First-principles data

According to SevenNet-0 (machine-learned potential), triclinic BaSbH (space group P1) ((010) in-plane biaxial strain of -1.5%) has a volume of 29 Å³ per atom. At the PET-MAD-S 1.6 (machine-learned potential) level, monoclinic MoAsP (space group P2/c) shows a formation energy of -0.4 eV per atom. According to optB88-vdW, LiNb3O8 (space group P21/c) has a calculated band gap of 3.2 eV. Experiment gives it a band gap of 3.76 eV (powder, diffuse reflectance). According to DFT-HSE06, rhombohedral AlGaIn5N7 (space group R3m) (-1.5% axial strain along [0001] at fixed cross-section) has a calculated smallest direct gap of 1.847 eV.